Computed values

Calculations on Heusler NbCo2Al (space group Fm-3m) with vdW-DF-cx yield a mean density of states in a window of roughly ±0.4 eV centred on E_F of 0.619 states/eV per atom, a degree of spin polarisation around E_F of 2.93 % and a maximum local spin moment of 0.916 Bohr magnetons. Experimentally, it has an ordered moment of 0.67 μB (for Co).
With DFT-r2SCAN, we obtain for germanium-site copper (Cu_{Ge}) (next to 1 Al, 3 Mg and 3 Y) in MgYAlGe₂ (magnesium yttrium aluminum germanide) (space group P3m1, #156) (sublattice concentration 1/12) a mean density of states in a window of roughly ±0.4 eV centred on E_F of 0.236 states/eV per atom.